## CrSBr, two-dimensional crystal
HSE03 results
largest on-site spin moment: 3.118 μ_B

## B₂SbAs (space group P-4m2), neutral Vac_As defect, 32-site supercell
DFT-PBEsol results
largest on-site spin moment: 0.035 μ_B

## CdCl2-type NiCl2 (space group R-3m)
rev-vdW-DF2 results
largest on-site spin moment: 1.422 μ_B
experimental value: ordered moment = 2.11 μB (for Ni)

## CsCrP₂Te₇ (space group C2)
HSEsol results
largest on-site spin moment: 3.281 μ_B

## Li4MnFe3As4O16 (space group Pm)
DFT-PBE results
remark: not the ground state
largest on-site spin moment: 4.110 μ_B
mixing energy relative to LiMnAsO₄ and LiFeAsO₄ in the Pnma structure: 1.244 meV atom⁻¹

## MnS (space group I-4m2)
r2SCAN+rVV10 results
largest on-site spin moment: 4.124 μ_B
experimental value: MnS (α, Fm-3m): ordered moment = 5 μB (for Mn, 4.2 K)

## LiCr₃O₈ (space group Pnnm)
optB88-vdW+U results
remark: not the ground state
largest on-site spin moment: 2.815 μ_B

## (001) tetragonal rutile VO₂ surface, d_slab = 7.0 Å
PBE+U results
largest on-site spin moment: 1.273 μ_B

## MnMoN2 (space group P63/mmc)
DFT-HSE06 results
largest on-site spin moment: 2.885 μ_B

## Cs₂ReCl₆ (space group Fm-3m)
DFT-PBEsol results
largest on-site spin moment: 2.129 μ_B

## CeAs (space group Fm-3m)
HSEsol results
largest on-site spin moment: 0.971 μ_B
experimental value: ordered moment = 0.85 μB (for Ce, at a low temperature)

## HfZrO₄ (space group P-4m2), F_O defect (next to 2 Zr), x_F = 6.25%
DFT-PBEsol results
largest on-site spin moment: 0.281 μ_B